Computed values

formula & symmetry & system & experiment & method & result \\
\hline
Nb4Mo & I4/m & +0.5% biaxial strain in the (001) plane & - & DFT-r2SCAN & lattice constant a 7.382 Å; lattice constant c 3.222 Å; density 8.842 g/cm³; mean distance to the nearest neighbour 2.789 Å; shortest distance from Nb to its first shell of neighbours 2.789 Å; longest distance from Nb to its first shell of neighbours 3.365 Å \\
SrBi$_2$O$_6$ & P$\bar{3}$1m, no. 162 & at 3 GPa & SrBi2O6 (P-31m) at ambient pressure: a = 5.541, c = 5.34 Å (diffraction) & DFT-r2SCAN & lattice constant a 5.544 Å; lattice constant c 5.219 Å; density 7.191 g/cm³; mean distance to the nearest neighbour 2.148 Å; shortest distance from O to its first shell of neighbours 2.102 Å; longest distance from O to its first shell of neighbours 2.102 Å \\
Ta7Pt & I4/mmm & - & - & DFT-r2SCAN & lattice constant a 4.615 Å; lattice constant c 13.15 Å; density 17.34 g/cm³; mean distance to the nearest neighbour 2.809 Å; shortest distance from Pt to its first shell of neighbours 2.835 Å; longest distance from Pt to its first shell of neighbours 2.835 Å \\
Zr$_2$SnPtSe$_8$ & P3m1, no. 156 & - & - & r2SCAN+D3(BJ) & lattice constant a 3.774 Å; lattice constant c 23.94 Å; density 6.344 g/cm³; mean distance to the nearest neighbour 2.649 Å; shortest distance from Se to its first shell of neighbours 2.523 Å; longest distance from Se to its first shell of neighbours 2.699 Å \\
LiMoOsAl & F$\bar{4}$3m, no. 216 & - & - & DFT-r2SCAN & lattice constant a 6.039 Å; density 9.655 g/cm³; mean distance to the nearest neighbour 2.615 Å \\
monoclinic Ga$_2$S$_3$ & - & -1.5% uniaxial strain along [010] & Ga2S3 (monoclinic ordered metal-deficient zinc blende, Cc): a = 11.117 Å (Cc setting, powder XRD, on the paper's own axes); unstrained Ga2S3 (Cc): density = 3.6 g/cm³ & DFT-HSE06 & lattice constant a 11.39 Å; lattice constant b 6.401 Å; lattice constant c 7.091 Å; density 3.538 g/cm³; mean transverse strain 0.340 % \\
GeSi2 & P3m1 & +1.2% uniaxial strain along [0001] & - & DFT-r2SCAN & lattice constant a 3.888 Å; lattice constant c 9.651 Å; density 3.385 g/cm³; mean distance to the nearest neighbour 2.382 Å; shortest distance from Si to its first shell of neighbours 2.369 Å; longest distance from Si to its first shell of neighbours 2.425 Å \\
CoNiCuSn$_2$ & P3m1, no. 156 & -2% biaxial strain in the (11-20) plane & - & DFT-r2SCAN & lattice constant a 4.131 Å; lattice constant c 5.045 Å; density 9.159 g/cm³; mean distance to the nearest neighbour 2.473 Å; shortest distance from Cu to its first shell of neighbours 2.518 Å; longest distance from Cu to its first shell of neighbours 2.900 Å \\
Ta$_2$V$_3$ & Fmmm, no. 69 & - & - & DFT-r2SCAN & lattice constant a 3.173 Å; lattice constant b 4.545 Å; lattice constant c 21.17 Å; density 11.20 g/cm³; mean distance to the nearest neighbour 2.555 Å \\
orthorhombic RuB$_2$ & - & - & a = 2.865 Å (neutron powder diffraction, on the paper's own axes), density = 7.567 g/cm³ (X-ray) & DFT-r2SCAN & lattice constant a 2.867 Å; lattice constant b 4.643 Å; lattice constant c 4.039 Å; density 7.578 g/cm³; mean distance to the nearest neighbour 1.933 Å; shortest distance from Ru to its first shell of neighbours 2.157 Å \\
CuSnS$_3$ & R$\bar{3}$, no. 148 & -0.75% uniaxial strain along [0001] & - & r2SCAN+D3(BJ) & lattice constant a 6.228 Å; lattice constant c 18.41 Å; density 4.487 g/cm³; mean distance to the nearest neighbour 2.256 Å; shortest distance from Sn to its first shell of neighbours 2.557 Å; longest distance from Sn to its first shell of neighbours 2.563 Å \\
Ca$_4$Pt & Pm$\bar{3}$m, no. 221 & - & - & DFT-r2SCAN & lattice constant a 5.660 Å; density 3.255 g/cm³; mean distance to the nearest neighbour 3.064 Å \\
CdAlAsSe & R3m & -2% biaxial strain in the (0001) plane & - & DFT-r2SCAN & lattice constant a 4.038 Å; lattice constant c 21.00 Å; density 4.928 g/cm³; mean distance to the nearest neighbour 2.468 Å; shortest distance from Se to its first shell of neighbours 2.415 Å; longest distance from Se to its first shell of neighbours 2.637 Å \\
Al$_5$P$_4$Sb & I$\bar{4}$, no. 82 & -1.5% biaxial strain in the (001) plane & - & DFT-r2SCAN & lattice constant a 8.725 Å; lattice constant c 5.690 Å; density 2.918 g/cm³; mean distance to the nearest neighbour 2.386 Å; shortest distance from Sb to its first shell of neighbours 2.608 Å; longest distance from Sb to its first shell of neighbours 2.608 Å \\
Ga$_2$SeTe$_2$ & Cc, no. 9 & - & - & DFT-r2SCAN & lattice constant a 12.45 Å; lattice constant b 7.106 Å; lattice constant c 7.970 Å; density 5.188 g/cm³; mean distance to the nearest neighbour 2.474 Å; β of the conventional cell 120.7 ° \\
Be3Zn3S5Se & P3m1 & +1% biaxial strain in the (0001) plane & - & DFT-r2SCAN & lattice constant a 3.694 Å; lattice constant c 18.02 Å; density 3.606 g/cm³; mean distance to the nearest neighbour 2.207 Å; shortest distance from Zn to its first shell of neighbours 2.299 Å; longest distance from Zn to its first shell of neighbours 2.371 Å \\
CaMgZnAl & F-43m & at 6 GPa & - & DFT-r2SCAN & lattice constant a 6.721 Å; density 3.429 g/cm³; mean distance to the nearest neighbour 2.910 Å; shortest distance from Zn to its first shell of neighbours 2.910 Å; longest distance from Zn to its first shell of neighbours 2.910 Å; change in volume -9.979 % \\
Ta7Mo & Cmmm & -0.8% biaxial strain in the (010) plane & - & DFT-r2SCAN & lattice constant a 6.529 Å; lattice constant b 13.27 Å; lattice constant c 3.247 Å; density 16.09 g/cm³; mean distance to the nearest neighbour 2.810 Å; shortest distance from Mo to its first shell of neighbours 2.785 Å \\
Rb3Na2I5 & Immm & - & - & DFT-HSE06 & lattice constant a 4.613 Å; lattice constant b 6.366 Å; lattice constant c 28.99 Å; density 3.655 g/cm³; mean distance to the nearest neighbour 3.408 Å; mean distance from Na to its 5 nearest neighbours 3.150 Å \\
La$_2$Zr$_2$O$_5$S$_2$ & I4/mmm, no. 139 & at 6 GPa & - & DFT-HSE06 & lattice constant a 3.977 Å; lattice constant c 23.75 Å; density 5.342 g/cm³; mean distance to the nearest neighbour 2.271 Å; mean distance from the S site to its 14 nearest neighbours 3.153 Å \\
Ge8SiC & Imm2 & -1.2% biaxial strain in the (001) plane & - & DFT-r2SCAN & lattice constant a 3.794 Å; lattice constant b 3.796 Å; lattice constant c 27.51 Å; density 5.207 g/cm³; mean distance to the nearest neighbour 2.320 Å; shortest distance from C to its first shell of neighbours 2.170 Å \\
TaGa & P21/m & - & - & DFT-r2SCAN & lattice constant a 3.502 Å; lattice constant b 3.733 Å; density 12.87 g/cm³; mean distance to the nearest neighbour 2.517 Å; mean distance from Ta to its 11 nearest neighbours 2.885 Å \\
BaSeBr & Immm & - & - & DFT-r2SCAN & lattice constant a 4.647 Å; lattice constant b 6.185 Å; lattice constant c 15.46 Å; density 4.426 g/cm³; mean distance to the nearest neighbour 2.993 Å; shortest distance from Se to its first shell of neighbours 2.403 Å \\
Pb$_3$O$_4$ & Pbam, no. 55 & - & Pb3O4 (tetragonal, P42/mbc): density = 8.92 g/cm³ (298 K) & DFT-r2SCAN & lattice constant a 6.953 Å; lattice constant b 9.947 Å; lattice constant c 3.449 Å; density 9.544 g/cm³; mean distance to the nearest neighbour 2.227 Å; shortest distance from O to its first shell of neighbours 2.162 Å \\